First-principles data

PET-OMAD-S (machine-learned potential) run on Sb1 Sc2 Te1 (P4/mmm) finished: volume = 24.4 Å³/atom
PBEsol+D3(BJ) run on Ba2 O6 Pb1 Sn1 (C2/m), under uniaxial strain of -2% in the [100] direction finished: volume = 14.8 Å³/atom
DFT (r2SCAN) run on C1 Cd1 N2 (C2/m) finished: volume = 13.3 Å³/atom [experimental value: C1 Cd1 N2 (R-3m): volume = 13.10 Å³/atom (diffraction)]
DFT (PBEsol) run on ordered Hg0.25Mg0.75Te (Amm2), under uniaxial strain of -2% in the [001] direction finished: volume = 33.5 Å³/atom
r2SCAN+D3(BJ) run on Ge1 Mg1 O8 P2 (C2/m) finished: volume = 10.3 Å³/atom
r2SCAN+SOC run on ordered Sr0.5Ca0.5AuP (Imm2) finished: volume = 21.9 Å³/atom
hybrid DFT (HSE06) run on Ge1 Pt2 (P6_3/mmc) finished: volume = 15.5 Å³/atom
optB88-vdW run on Ge1 Pt5 (P-1) finished: volume = 15.9 Å³/atom
MACE-MPA-0 (machine-learned potential) run on La1 Se2 (Immm), +0.75% biaxial strain parallel to (010) finished: volume = 29.9 Å³/atom
HSEsol run on Ni1 Pd1 Si2 (Pmm2) finished: volume = 12.4 Å³/atom
DFT (PBEsol) run on Ba2Lu2O5 (P4/mmm) finished: volume = 16.8 Å³/atom
hybrid DFT (HSE06) run on Au2 Mg1 Pd3 (P-3m1) finished: volume = 16.1 Å³/atom